Simulation summary

| Formula | Symmetry | Functional | Remark | Volume [Å³/atom] | experiment |
|---|---|---|---|---|---|
| Ca2PN3 | Cmce | r2SCAN+D3(BJ) | - | 12 | - |
| SrAu2AgAl2 | P-3m1 | PET-OMat-S (machine-learned potential) | - | 22 | - |
| Ni4Au2Si7 | #12 | PET-OMAD-S (machine-learned potential) | - | 14 | - |
| NbRhAs2 | #62 | MACE-MPA-0 (machine-learned potential) | - | 16 | - |
| LaSbO4 | #15 | r2SCAN+D4 | - | 14 | - |
| Ba2TiSnO6 | #225 | SevenNet-l3i5 (machine-learned potential) | - | 14 | - |
| SiTeS | #5 | BEEF-vdW | - | 35 | - |
| Ta7NbN8 | P-6m2 | PET-OMat-S (machine-learned potential) | - | 11 | - |
| TiNb2Mo2Co | #139 | DFT (r2SCAN) | - | 16 | - |
| SrCaAuP | #8 | DFT-PBEsol | doubtful: it relaxed to a cell whose proportions differ from the given one's by over 8% | 28 | - |
| Pb4Se3 | #12 | DFT (r2SCAN) | - | 30 | - |
| ZrMo2O8 | #15 | DFT (r2SCAN) | - | 13 | volume = 13.00 Å³/atom (diffraction) |